Crystal & Space group & Theory & Remark & Highest-frequency Γ mode without LO–TO splitting [cm⁻¹] & experiment \\
\hline
NdGd$_3$Ge$_4$O$_{14}$ & R$\bar{3}$m & r2SCAN & without LO-TO splitting & 716 & - \\
ZnIn3AsSe4 & R3m & r2SCAN+rVV10 & without LO-TO splitting & 238 & - \\
Bi3S4Cl & P21/m & r2SCAN & without LO-TO splitting & 286 & - \\
TlBiTe$_2$ & Fd$\bar{3}$m & r2SCAN+rVV10 & without LO-TO splitting & 109 & - \\
CoTiTa$_2$O$_8$ & C2/m & r2SCAN+U & without LO-TO splitting & 842 & - \\
Zn$_2$SiO$_4$ & I$\bar{4}$2d & r2SCAN & without LO-TO splitting & 926 & - \\
zinc-blende Ge$_{0.5}$Si$_{0.5}$ & F$\bar{4}$3m & HSE06+D3 & without LO-TO splitting & 436 & Ge0.5Si0.5 (diamond-type random alloy, Fd-3m): highest zone-centre phonon 490 cm⁻¹ (film, 300 K, Raman scattering) \\
NaLi$_3$Be$_2$F$_8$ & Ima2 & r2SCAN & without LO-TO splitting & 928 & - \\
Sc$_2$Si$_3$O$_9$ & P$\bar{1}$ & r2SCAN & without LO-TO splitting & 1170 & - \\
NaLiBeF$_4$ & Pnma & r2SCAN & without LO-TO splitting & 892 & - \\
Sc$_2$Si$_4$O$_{11}$ & C2/c & r2SCAN & without LO-TO splitting & 1207 & - \\
LiVS$_2$ & P6$_3$/mmc & r2SCAN+rVV10 & without LO-TO splitting & 463 & - \\
Mn2TiO6 & Pnnm & r2SCAN+U & without LO-TO splitting & 805 & - \\
NaCdBSe$_3$ & P$\bar{1}$ & r2SCANh & without LO-TO splitting & 763 & - \\
CsBa2GeO4F & I4/mcm & r2SCAN & without LO-TO splitting & 712 & - \\
La$_2$Gd$_2$Cu$_2$TiO$_{10}$ & P2$_1$/c & r2SCAN+U & without LO-TO splitting & 756 & - \\
Li2C6H2O4·2H2O & C2/m & r2SCAN & without LO-TO splitting & 3530 & - \\
Cu3Be2B6O14 & P-43m & r2SCAN+U & without LO-TO splitting & 1363 & - \\
Ta3SiO6 & R-3 & r2SCANh & without LO-TO splitting & 830 & - \\
CeHf$_3$O$_8$ & P$\bar{1}$ & HSE06 & without LO-TO splitting & 742 & - \\
CaMg3O4 & Pm-3m & r2SCAN & without LO-TO splitting & 594 & - \\
SnTa$_2$MoSe$_3$S$_3$ & P$\bar{1}$ & r2SCAN & without LO-TO splitting & 383 & - \\
CaMoO3 & Pnma & r2SCAN+U & without LO-TO splitting & 782 & - \\
Fe2MoO6 & Pbcn & r2SCAN+U & without LO-TO splitting & 812 & - \\
Al$_2$TiO$_5$ & Pnnm & r2SCAN & without LO-TO splitting & 1013 & - \\
MgHfWO6 & R3 & r2SCAN & without LO-TO splitting & 922 & - \\
K2CdSnTeSeS2 & Cc & r2SCANh & without LO-TO splitting & 346 & - \\
Cs$_3$ReO$_5$ & P2$_1$2$_1$2$_1$ & r2SCAN0 & without LO-TO splitting & 921 & - \\
olivine-type Ca$_2$SiSe$_4$ & - & HSEsol & without LO-TO splitting & 457 & - \\
CaCu$_2$SnGeTe$_4$ & R3m & r2SCAN+rVV10 & without LO-TO splitting & 207 & - \\
pyrochlore Pb$_2$Ta$_2$O$_7$ & - & HSE06 & without LO-TO splitting & 857 & - \\
TeSeO$_4$ & Ima2 & HSE06 & without LO-TO splitting & 862 & - \\